anti-Ruddlesden-Popper Ca₄Sb₂O [I4/mmm, no. 139]
functional: r²SCAN+rVV10
bulk modulus B_0: 55 GPa

NaAlSn₂S₆ [Fdd2, no. 43]
functional: HSE06
calculated direct gap E_g^dir: 3.22 eV

Li₂TcI₆ [C2/m, no. 12]
functional: optB88-vdW
enthalpy of formation: -0.6 eV/atom

NaMnF3 [I4/mcm]
functional: r²SCAN+U
density ρ: 3.37 g cm⁻³
decomposition energy ΔE_d (compound minus competing phases): 49 meV atom⁻¹
experiment: NaMnF3 (Pnma): density 3.48 g/cm³

Be₂VN₃ [Cmc2₁, no. 36]
functional: r2SCAN
density ρ: 3.55 g cm⁻³
E_coh: 5.53 eV/atom

AlSiCN [P3m1, no. 156]
functional: r2SCAN
volume: 10 A^3/atom

tetragonal Ag₂HgI₄
functional: r²SCAN+rVV10
volume: 36 A^3/atom
experiment: volume 36.01 Å³/atom (diffraction)

cubic Cu₂Te
functional: rev-vdW-DF2
volume: 19 A^3/atom

NaCuZnS2 [P3m1]
functional: r2SCAN
density ρ: 3.96 g cm⁻³
decomposition energy ΔE_d (compound minus competing phases): 25 meV atom⁻¹
E_coh: 3.33 eV/atom

Na₂NiSn₂O₆ [C2/m, no. 12]
functional: r²SCAN+U
remark: the magnetic order is undecided
magnetic moment per atom: 0.2 μ_B/atom

HfMoO4(SeO3) [P3]
functional: r²SCAN+D4
enthalpy of formation: -2.2 eV/atom

V3B2P2 [P63/mmc], no spin
functional: r2SCAN
bulk modulus B_0: 227 GPa

NaVSi₂O₆ pyroxene
functional: r²SCAN+U
calculated direct gap E_g^dir: 1.77 eV

KRa₂IO₆ [C2/m, no. 12]
functional: r2SCAN
calculated band gap: 3.6 eV

Ba₄MnO₅ [Pmmn, no. 59]
functional: PBE
density ρ: 5.85 g cm⁻³
decomposition energy ΔE_d (compound minus competing phases): 55 meV atom⁻¹
E_coh: 5.00 eV/atom
electronic density of states at the Fermi level N(E_F): 0.05 per eV per atom

MnSnTe2 [I41/amd]
functional: r2SCAN
maximum local moment m_max: 4.46 μB
saturation magnetic polarisation J_s: 0.00 T
energy advantage of parallel spin alignment over the best alternative arrangement: -29 meV per magnetic atom